DFT results

Crystal, Symmetry, Case, Functional, Remark, Result, expt.
zinc selenide, #160, -, CHGNet 0.3.0 (machine-learned potential), -, volume 23.7 A^3/atom, ZnSe (F-43m): volume = 22.76 Å³/atom (diffraction)
Ti2Fe2Rh2ZnAl, #115, -, r2SCAN, doubtful, volume 13.2 A^3/atom, -
C40H42, #2, -, HSE06+D3(BJ), -, calculated bandgap energy 2.13 eV, "C40H42 (P-1): optical gap = 2.47 eV (film, optical absorption onset)"
η-AuSn4, #68, -, HISS, -, volume 25.0 A^3/atom, AuSn4 (Aea2): volume = 24.84 Å³/atom (diffraction)
Y3IrO, R-3c, -, r2SCAN, -, formation energy -1.73 eV atom⁻¹, -
B1 strontium oxide, -, -, rMGGAC, -, hole effective mass (harmonic mean over directions) 0.937 m_0, -
Bi2Te3-type In2Te3, R-3m, +4.5% shear strain between [1-100] and [11-20], r2SCAN+D3(BJ), -, mean nearest-neighbour (NN) spacing 2.904 Å; minimum distance from Te to its nearest neighbors 2.858 Å; longest Te bond length in the first coordination shell 3.210 Å, -
KRhSe2, R-3m, "+2% uniaxial strain along [0001], other dimensions held", mBJ, -, calculated bandgap energy 1.54 eV, -
ditungsten boride, #140, -, MS-PBEl, -, electronic density of states near the Fermi level (within about 0.2 eV) 0.570 states/eV per atom, -
KAsS3, Immm, -, PBEsol, -, formation energy -0.45 eV atom⁻¹, -
Mg6CdAl, P4/mmm, -, HSEsol, -, calculated bandgap energy 0.00 eV, -
ordered Sc0.5Ga0.25Al0.25N, #82, "uniaxial strain ∥ [110]: +3%, transverse dimensions constant", r2SCAN, without LO-TO splitting, highest optical phonon frequency at Γ 630 cm⁻¹, -
Hf2PdNiSi4 (hafnium palladium nickel silicide), #6, -, PBEsol, -, formation energy -0.50 eV atom⁻¹, -
ordered In0.5Al0.5Se0.75Te0.25, #6, -, HSE06+D3(BJ), doubtful: it includes the strain energy of another functional's geometry, formation energy -0.60 eV atom⁻¹, -
SrMgSb, I4/mmm, on the lattice of CaMgSb, PBEsol, -, electronic density of states near the Fermi level (within about 0.2 eV) 0.283 states/eV per atom, -
TiV3S5Te3, P3m1, -, r2SCAN+D3(BJ), -, calculated bandgap energy 0.00 eV, -
ordered Hf0.75Ti0.25O2, #47, -, PBEsol, -, volume 10.3 A^3/atom, -
CdAl2SnO6 (cadmium aluminum tin oxide), #164, -, MACE-MPA-0+D3(BJ) (machine-learned potential), -, bulk modulus 120 GPa, -
Mg-Mn-Ir-Pt compound MgMnIrPt, #216, -, HSEsol, not the ground state; without LO-TO splitting, highest optical phonon frequency at Γ 326 cm⁻¹, -
niobium monoxide, #129, -, PBEsol, -, formation energy -1.82 eV atom⁻¹, NbO (Pm-3m): formation enthalpy = -406 kJ/mol (298 K)
ScCo3B2 (scandium cobalt boride), #191, -, r2SCAN, -, volume 10.0 A^3/atom, volume = 10.23 Å³/atom (diffraction)
Mo-Al compound MoAl5, #155, -, PBEsol, -, bulk modulus 125 GPa, -
GaAl6BN8, #156, in the unit cell of InAl6BN8, rev-vdW-DF2, -, electron band mass 0.32 m_0, -
silver bifluoride, #194, biaxially strained by +2.4% in the (0001) plane, HSE06, -, ε⊥ (normal to the (0001) plane) -2.762 %, -
Zr-Ir-Rh-In compound Zr3Ir2RhIn3, #189, in the unit cell of Zr3Ir2RhAl3, HSE06, -, electronic density of states near the Fermi level (within about 0.2 eV) 0.386 states/eV per atom, -
LiMgFeO3, Imm2, -1.5% uniaxial strain along [001], PBEsol, doubtful: it relaxed to a cell whose proportions differ from the given one's by over 8%, net magnetization 0.00 μB/atom, -
Mn-Rh-Ga compound MnRh3Ga2, #164, FM configuration, WC, -, largest atomic spin magnetic moment 3.577 Bohr magnetons, -
MnN2Se2, #164, biaxially strained by +1.5% in the (0001) plane, r2SCAN+rVV10, -, net magnetization 0.60 μB/atom, -
K2MgH4 (potassium magnesium hydride), #139, -, HSE06@PBE, -, calculated minimum direct band gap 4.967 eV, -
AgAlZrTe4 (silver aluminum zirconium telluride), #82, -, r2SCAN, -, electron band mass 0.63 m_0, -
Co-Ni-Ag compound Co4NiAg3, #166, -, PET-OMat-S (machine-learned potential), -, bulk modulus 141 GPa, -
ThCuSbO, #129, -, BEEF-vdW, -, reflectance R at λ = 589 nm 49.80 %; optical constant n at 589 nm 4.280; imaginary refractive index (589 nm) 2.494; optical constant n at 193 nm 1.845; imaginary refractive index (193 nm) 1.962, -